Simulation summary

formula  space group  theory  cell volume per atom [A^3/atom]  observed
In<sub>4</sub>Ba<sub>5</sub>Te<sub>4</sub>S<sub>7</sub>  No. 44  RPBE  35  volume = 31.43 Å³/atom (293 K, diffraction)